First-principles data

Crystal	Space group	Case	measured	Functional	Remark	Result
YRh	P63/mmc, #194	-	-	optPBE-vdW	-	lowest Γ-point phonon frequency excluding acoustic modes (imaginary reported as negative) 115.6 cm-1
Sn5GeAs6	Cm, #8	-	-	BEEF-vdW	-	ΔH_f -0.05 eV per atom
LaTiAlGe2	I-4m2, #119	-	-	HSE06	doubtful: the average over energy may be far from the value at the Fermi level itself, and can even change the other way	electronic density of states near the Fermi level (within about 0.2 eV) 0.401 states/eV per atom
CaLuSeS	R3m, #160	-	-	r²SCAN+SOC	-	ΔH_f -2.16 eV per atom
Sr2Ag4AlPbGe2	C2, #5	-	-	r2SCAN	-	ρ_calc 7.139 g/cc; mean NN distance 2.781 angstrom; a-axis lattice constant 6.217 angstrom; cell parameter along the b axis 11.94 angstrom; unit-cell edge length c 6.193 angstrom; β angle of the conventional unit cell 93.42 deg
L10 TaIr	-	-	-	r2SCAN	-	electronic density of states near the Fermi level (within about 0.2 eV) 0.701 states/eV per atom; ⟨v_F⟩ 6.607 10⁵ m/s
Sr4MgS5	I4/mmm, #139	-	-	PET-MAD-S 1.6 (machine-learned potential)	-	arithmetic mean of the Voigt and Reuss shear moduli 35.59 GPa; VRH Young's modulus 87.57 GPa; elastic stiffness coefficient c11 97.69 GPa; elastic stiffness coefficient c12 41.71 GPa; elastic stiffness coefficient c13 21.82 GPa; elastic stiffness coefficient c33 121.1 GPa
RuAl2	I4/mmm, #139	-	-	r2SCAN	-	lowest Γ-point phonon frequency excluding acoustic modes (imaginary reported as negative) 257.4 cm-1
SrNb2O6	P-31m	-	-	PET-OMat-S+D3(BJ) (machine-learned potential)	-	compression modulus 96 GPa
titanium aluminide (TiAl)	Pmma, #51	-	-	optB88-vdW	-	electronic density of states near the Fermi level (within about 0.4 eV) 0.966 states/eV per atom
K2Na2SeTe	P4mm, #99	-	-	DSH	-	computed E_g 3.59 eV
BaMgO2	P4/nmm, #129	-	-	GW (G0W0 from r²SCAN)	-	computed minimum direct band gap 4.671 eV
NaAlAsH	P63mc, #186	under uniaxial strain of +2% in the [11-20] direction, other dimensions fixed	-	r2SCAN	-	E(ε) − E(0) 2.393 meV/atom; axial stress under uniaxial loading (tensile positive) 2.024 GPa
CaPdGa6	P4/mmm, #123	fixed CaPdAl6 cell	-	HSE06	-	lowest Γ-point phonon frequency excluding acoustic modes (imaginary reported as negative) 61.77 cm-1
niobium arsenide (NbAs)	I41md, #109	biaxial ε_∥ = +2%, (110) plane	-	LDA	-	lowest Γ-point phonon frequency excluding acoustic modes (imaginary reported as negative) 145.1 cm-1
Cr2AlB	P63/mmc, #194	-0.8% uniaxial deformation along [11-20]	-	PBEsol	-	volume per atom 11.1 A^3/atom
cubic BAs	F-43m	+3% uniaxial strain along [001], other dimensions held	-	r2SCAN	-	lowest Γ-point phonon frequency excluding acoustic modes (imaginary reported as negative) 673.0 cm-1
Ti3Pt5	P4/mmm, #123	-	Ti3Pt5 (Ibam): volume = 15.21 Å³/atom (diffraction)	PBEsol	-	volume per atom 15.3 A^3/atom
MgSc2Ag	Fm-3m, #225	-	-	PBEsol	without LO-TO splitting	highest phonon wavenumber at q = 0 (without LO–TO splitting) 269 cm-1
TiTa7	P4/mmm, #123	-	-	r2SCAN	-	volume per atom 17.9 A^3/atom
Hg3ZnSe4	I-42m, #121	-	-	Stillinger-Weber (force field)	-	elastic stiffness coefficient c44 25.03 GPa; Hill-averaged Poisson ratio 0.332; speed of sound (longitudinal, polycrystalline) 3.295 km/s; transverse sound velocity v_t of the polycrystalline aggregate 1.653 km/s; Debye temperature derived from elastic moduli 184.6 K
Hg3Cd2Se5	R3m	on the lattice of Hg3Zn2Se5	-	optPBE-vdW	-	computed E_g 0.00 eV
TiAg5	P4/mmm, #123	-	-	LDA	-	volume per atom 16.0 A^3/atom
TaV2W3	Amm2, #38	-	-	r²SCAN+SOC	-	electronic density of states near the Fermi level (within about 0.2 eV) 0.819 states/eV per atom